First-principles data

The (101) surface of HfPt2 (space group I4/mmm) (12.7 Å film) was studied in optB88-vdW (remark: doubtful: it includes the strain energy of another functional's geometry), where its surface energy σ equals 2.1 J/m².
A neutral strontium vacancy (V_Sr) in tetragonal SrAl12 (space group I4/mmm, #139) (52-atom supercell) was studied in rev-vdW-DF2, where its DOS within ~0.4 eV of E_F equals 0.407 states/eV per atom.
Within r2SCAN, a lead atom occupying a zirconium lattice site (Pb_Zr) in rhombohedral Al4Zr2C5 (space group R-3m, #166) (substitution level 1/6) is found to have a DOS within ~0.4 eV of E_F of 0.148 states/eV per atom.
the tetragonal BaYBi (001) surface (space group I4/mmm, #139) (9.1-Å-thick slab) was studied in r2SCAN, where its average nearest-neighbor distance equals 3.441 Å, its height difference between the highest and lowest nuclei in the film equals 6.403 Å and its separation of the closest pair of atoms equals 3.329 Å.
Within r2SCAN, a cadmium atom occupying a gallium lattice site (Cd_Ga) in trigonal Ta10Ga6N (space group P-31m, #162) (substitution level 1/12) is found to have an a of 7.710 Å, a cell length c of 5.244 Å, an average of the 12 shortest interatomic distances from the doping site of 2.891 Å and a volume change per atom of 1.018 %.
Within PET-MAD-S 1.6 (machine-learned potential), the orthorhombic ordered Rb0.5K0.5C (010) surface (space group Pnma, #62) (11.4-Å-thick slab) is found to have a surface energy σ of 0.3 J/m².
A silver atom occupying a tungsten lattice site (Ag_W) in orthorhombic WPt2 (space group Immm, #71) (substitution level 1/9) was studied in r2SCAN+rVV10 (remark: doubtful), where its ΔE_sub equals 1.7 eV.
Within r2SCAN+D3(BJ), an arsenic atom occupying an oxygen lattice site (As_O) in cinnabar-type HgO (substitution level 1/12) is found to have a M_tot per cell of 1 Bohr magnetons and a largest local magnetic moment (spin contribution) of 0.332 Bohr magnetons.
Within HSE06, the hexagonal Sc4ZnC2Bi (11-20) surface (space group P-6m2, #187) (5.0-Å-thick slab) (remark: doubtful: it includes the strain energy of another functional's geometry) is found to have a surface energy σ of 1.5 J/m².
the hexagonal HfPtAl (10-10) surface (space group P-62m, #189) (18.4-Å-thick slab) was studied in r2SCAN, where its theoretical energy gap equals 0.0 eV.
The (100) surface of NaCa3Bi2H (space group Immm) (9.2 Å film) was studied in r2SCAN, where its surface energy σ equals 0.8 J/m².
AgTeF6 (space group Fm-3m) was studied in r2SCAN+SOC (remark: doubtful: it includes the strain energy of another functional's geometry), where its formation energy from the elements equals -1.9 eV atom⁻¹.
A gold atom occupying a nickel lattice site (Au_Ni) (next to 4 C) in tetragonal CsNiC2N2Cl (space group I4/mmm, #139) (substitution level 1/4) was studied in WC, where its largest local magnetic moment (spin contribution) equals 1.451 Bohr magnetons.
rhombohedral AcTlSe2 (space group R-3m, #166) was studied in BEEF-vdW (remark: doubtful: it includes the strain energy of another functional's geometry), where its formation energy from the elements equals -1.5 eV atom⁻¹.
Within PBEsol+DMFT, the (100) surface of Rb2PdH4 (space group I4/mmm) (9.0 Å film) is found to have a largest long-lived d-shell local moment in the paramagnetic state of 0.000 Bohr magnetons and a max. d-shell μ_inst of 0.661 Bohr magnetons.
Within HSE06, trigonal Ni2AgAl3 (space group P3m1, #156) is found to have a DOS within ~0.4 eV of E_F of 0.326 states/eV per atom.
A neutral hafnium antisite on the tantalum site (Hf_Ta) in hexagonal HfTaB4 (space group P6/mmm, #191) (54-atom supercell) was studied in LDA, where its DOS within ~0.4 eV of E_F equals 0.211 states/eV per atom.
Within HISS, a neutral lanthanum antisite on the scandium site (La_Sc) in monoclinic LaScO3 (space group P21/m, #11) (30-atom supercell) is found to have a theoretical largest energy gap near the Fermi level of 5.674 eV and a theoretical electronic gap between occupied and empty levels of 5.674 eV. In experiments on undoped LaScO3 (Pnma), the band gap is 6.0 eV (onset of optical conductivity).
The (101) surface of InBi (space group P4/nmm) (3.5 Å film) was studied in vdW-DF3-opt1 (remark: doubtful: it includes the strain energy of another functional's geometry), where its surface energy σ equals 0.5 J/m².
Within HSE03, the (001) surface of Ti2Au (space group I4/mmm) (11.1 Å film) (remark: doubtful: it includes the strain energy of another functional's geometry) is found to have a surface energy σ of 3.1 J/m².
tetragonal Sc5GeTe4 (space group I4/m, #87) was studied in PBEsol, where its minimum optical phonon frequency ω_min at the Γ point (imaginary modes negative) equals 57.47 1/cm.
Within PBEsol, rhombohedral CsCd2BO3Cl2 (space group R32, #155) is found to have a mean atomic volume of 26 Å³ per atom.
Within PET-OMAD-S (machine-learned potential), monoclinic GaSi3C3N (space group Pm, #6) is found to have a mean atomic volume of 11 Å³ per atom.
Within HSE06, a magnesium atom occupying a titanium lattice site (Mg_Ti) in anatase TiO2 (substitution level 1/10) (remark: doubtful: the cell isn't fully relaxed) is found to have a ΔE_sub of 6.8 eV.
A neutral tungsten vacancy (V_W) in orthorhombic ordered NbW0.5Mo1.5 (space group Cmmm, #65) (36-atom simulation cell, with respect to the elemental phases) was studied in PBEsol, where its formation energy equals 4.5 eV.
Within r2SCAN+SOC, a neutral nitrogen vacancy (V_N) (site 1 of 4) in rhombohedral Ti4NbCN4 (space group R3m, #160) (40-atom supercell) is found to have a DOS within ~0.4 eV of E_F of 0.369 states/eV per atom.
Within PET-OMAD-S (machine-learned potential), a neutral platinum vacancy (V_Pt) (5-fold site) in tetragonal Ca2RuPt3Si4 (space group P-4m2, #115) (30-atom simulation cell, with respect to the elemental phases) is found to have a formation energy of 2.9 eV.
Within PBEsol, CuPd5In2SnSb (space group Pm) is found to have a DOS within ~0.4 eV of E_F of 0.415 states/eV per atom and a ΔH_mix relative to Cu6In2SnSb (Pmm2) and Pd6In2SnSb (Pmm2) of -19.44 meV atom⁻¹.
Within r2SCAN, the hexagonal Hf2Mn3Ge (10-10) surface (space group P63/mmc, #194) (4.3-Å-thick slab) (remark: doubtful: the cell isn't fully relaxed) is found to have a magnetization M of 1.5 μB/atom.
A neutral boron vacancy (V_B) in hexagonal UFe3B2 (space group P6/mmm, #191) (36-atom simulation cell, with respect to the elemental phases) was studied in HSE06 (remark: doubtful: it includes the strain energy of another functional's geometry), where its formation energy equals 3.9 eV.
Within PBEsol, the monoclinic NbRh (010) surface (space group P21/m, #11) (11.4-Å-thick slab) is found to have a vacuum work function of 4.6 eV.
A tungsten atom occupying a hafnium lattice site (W_Hf) in trigonal HfZrCTe (space group P-3m1, #164) (substitution level 1/8) was studied in r2SCAN, where its ΔE_sub equals 2.9 eV.